{"formula": "orthorhombic silver nitrate", "xc": "r²SCAN", "average Bader charge of Ag [e]": 0.77, "average Bader charge of N [e]": 0.88, "average Bader charge of O [e]": -0.55}
{"formula": "SrCa7Mn5Ti3O22", "sg": "P1", "xc": "r2SCAN+U", "⟨V_Bader⟩(Sr) [Å^3]": 15.6, "⟨V_Bader⟩(Ca) [Å^3]": 11.7, "⟨V_Bader⟩(Mn) [Å^3]": 8.4, "⟨V_Bader⟩(Ti) [Å^3]": 7.2, "⟨V_Bader⟩(O) [Å^3]": 13.0}
{"formula": "FrYbTe2", "sg": "R-3m", "xc": "r2SCAN+rVV10", "ΔHf [eV/atom]": -1.44}
{"formula": "VBaKCl₆", "sg": "P3̄1c", "xc": "r2SCAN+U+rVV10", "cell volume per atom [Å³ per atom]": 29.6}
{"formula": "C₁₂H₅N₅O₂S₆", "sg": "P1̄", "xc": "r2SCAN+rVV10", "2p-projected electron count per N site in the occupied bands": 3.1, "centre of gravity of the occupied N 2p states with respect to the top of the valence band [eV]": -5.72, "3p-projected electron count per S site in the occupied bands": 3.5, "centre of gravity of the occupied S 3p states with respect to the top of the valence band [eV]": -5.19}
{"formula": "SrSn2Se3", "sg": "P-3m1", "xc": "r2SCAN+rVV10", "dNN(Sn–Se) [angstrom]": 3.02, "dNN(Sr–Se) [angstrom]": 3.09}
{"formula": "TlNaS₂O₇", "sg": "P1̄", "xc": "HSE", "calculated band gap [eV]": 6.31}
{"formula": "Ga₂LaGe₂", "sg": "I4/mmm", "xc": "r²SCAN", "imaginary dielectric function ε2 (interband only) at 3 eV": 19, "imaginary dielectric function ε2 (interband only) at 5 eV": 6.6}
{"formula": "CsScVF6", "sg": "Imma", "xc": "r2SCAN+U", "convex hull distance ΔE_hull [meV/atom]": 0.0, "density [g cm⁻³]": 3.68}
{"formula": "AuTi₂N MAX phase", "xc": "r²SCAN", "N quadrupolar coupling constant CQ (absolute value) [MHz]": 0.153, "highest nuclear quadrupole resonance frequency of nitrogen [MHz]": 0.115}
{"formula": "Zn₂Sr₆N", "sg": "P2₁/c", "xc": "r²SCAN", "4d-projected local density of states at the Fermi level per eV per strontium atom": 0.32, "3d-projected local density of states at the Fermi level per eV per zinc atom": 0.002, "2p-projected local density of states at the Fermi level per eV per nitrogen atom": 0.050}
{"formula": "Au₄Ag₂Ba₃", "sg": "C2/m", "xc": "r²SCAN", "cell volume per atom [Å³ per atom]": 28.7}
{"formula": "TaVS4", "sg": "P2/m", "xc": "r2SCAN+rVV10", "calculated band gap [eV]": 0.00}
{"formula": "TiZr₃Hf₃N₈", "sg": "R3̄m", "xc": "r²SCAN", "density of states at the Fermi energy including spin-orbit interaction [per eV per atom]": 0.25, "cohesive energy with SOC [eV/atom]": 7.08}
{"formula": "Ag2Au2Ge", "sg": "C2/m", "xc": "r²SCAN", "reflectivity at 450 nm [%]": 64, "reflectivity at 550 nm [%]": 66, "reflectivity at 633 nm [%]": 69, "reflectivity at 650 nm [%]": 69}
{"formula": "Ni₅Fe₄", "sg": "I4/mmm", "xc": "r²SCAN", "μ0M [T]": 1.80, "spin polarization at EF [%]": -69}
{"formula": "TiLaSi", "sg": "P4/nmm", "xc": "r²SCAN", "La-site Vzz [×10²¹ V/m²]": 2.87, "La quadrupolar asymmetry parameter ηQ": 0.36, "La quadrupolar coupling constant CQ (absolute value) [MHz]": 14.3, "highest nuclear quadrupole resonance frequency of lanthanum [MHz]": 3.03, "Ti-site Vzz [×10²¹ V/m²]": -0.46, "Ti quadrupolar asymmetry parameter ηQ": 0.94}
{"formula": "Ba3Ag3Al8", "sg": "Immm", "xc": "r²SCAN", "ΔHf [eV/atom]": -0.22}
{"formula": "GdKS₂", "sg": "R3̄m", "xc": "HSE", "calculated band gap [eV]": 3.24, "experimental value": "GdKS2 (R-3m): band gap 3.76 eV (doped, band edge in photoluminescence excitation)"}
{"formula": "Mn₇BiO₁₂", "sg": "Cm", "xc": "r2SCAN+U", "μ0M [T]": 1.55, "spin polarization at EF [%]": 100}
{"formula": "pyrochlore Ni₂Hg₂OF₆", "xc": "r2SCAN+U", "pressure derivative of the band gap [meV/GPa]": 10.9, "calculated hydrostatic deformation potential of the gap (dE_g/dlnV) [eV]": -1.29, "calculated aV (lowest direct gap) [eV]": -1.29, "logarithmic volume derivative of the magnetic moment": 0.02, "modulus of hydrostatic compression [GPa]": 118}
{"formula": "Ti₄Cu₃LaO₁₂", "sg": "Im3̄", "xc": "r2SCAN+U", "imaginary dielectric function ε2 (interband only) at 0.5 eV": 0.03, "imaginary dielectric function ε2 (interband only) at 0.75 eV": 0.79, "imaginary dielectric function ε2 (interband only) at 1 eV": 1.0, "imaginary dielectric function ε2 (interband only) at 1.25 eV": 0.98, "imaginary dielectric function ε2 (interband only) at 1.5 eV": 0.52, "imaginary dielectric function ε2 (interband only) at 2 eV": 0.77}
{"formula": "Ba₄AsI₅", "sg": "C2/m", "xc": "r2SCAN+rVV10", "electron effective mass m* [mₑ]": 0.55}
{"formula": "Ca2Mg12Al7", "sg": "P-3", "xc": "r²SCAN", "CIE L*": 90, "CIE a*": 0.00, "CIELAB yellow-blue coordinate b*": -1, "C* (CIELAB color)": 1}
{"formula": "Mo₂W₅V₅", "sg": "C2/m", "xc": "r²SCAN", "imaginary dielectric function ε2 (interband only) at 0.5 eV": 82, "imaginary dielectric function ε2 (interband only) at 0.75 eV": 47, "imaginary dielectric function ε2 (interband only) at 1 eV": 36, "imaginary dielectric function ε2 (interband only) at 1.25 eV": 33, "imaginary dielectric function ε2 (interband only) at 1.5 eV": 30, "imaginary dielectric function ε2 (interband only) at 2 eV": 25}
{"formula": "AgCa₂AtO₆", "sg": "R3", "xc": "r²SCAN", "4d-projected local density of states at the Fermi level per eV per silver atom": 0.27, "3d-projected local density of states at the Fermi level per eV per calcium atom": 0.003, "6p-projected local density of states at the Fermi level per eV per astatine atom": 0.002, "2p-projected local density of states at the Fermi level per eV per oxygen atom": 0.048}
{"formula": "C₄H₄O₃N₂", "sg": "P1̄", "xc": "r2SCAN+rVV10", "calculated smallest valence-to-conduction band separation at the same k-point [eV]": 2.90}
{"formula": "BiZn₂Zr₅", "sg": "I4/mcm", "xc": "r²SCAN", "μ0M [T]": 0.30, "spin polarization at EF [%]": -13}
{"formula": "TcRb₂F₆", "sg": "P3̄m1", "xc": "r²SCAN", "Rb-site Vzz [×10²¹ V/m²]": -0.31, "Rb quadrupolar asymmetry parameter ηQ": 0.00, "Rb quadrupolar coupling constant CQ (absolute value) [MHz]": 1.01, "highest nuclear quadrupole resonance frequency of rubidium [MHz]": 0.506, "Tc-site Vzz [×10²¹ V/m²]": 1.94, "Tc quadrupolar asymmetry parameter ηQ": 0.00}
{"formula": "Y₂CaSrTe₄", "sg": "P2/m", "xc": "r2SCAN+rVV10", "unscreened free-carrier plasma energy ħω_p [eV]": 3.93, "lowest of the three principal unscreened plasma energies [eV]": 3.22, "lowest-energy plasmon [eV]": 1.62, "energy width of the transparent range above the plasmon [eV]": 0.11, "solar absorptivity of the opaque material [%]": 63, "T_vis of a 10 nm film [%]": 82}
{"formula": "Pd₂FrF₅", "sg": "Imma", "xc": "r²SCAN", "⟨V_Bader⟩(Fr) [Å^3]": 38.4, "⟨V_Bader⟩(Pd) [Å^3]": 16.3, "⟨V_Bader⟩(F) [Å^3]": 14.1}
{"formula": "LaSr₃", "sg": "P6̄m2", "xc": "r²SCAN", "interstitial electron count per f.u.": 0.18}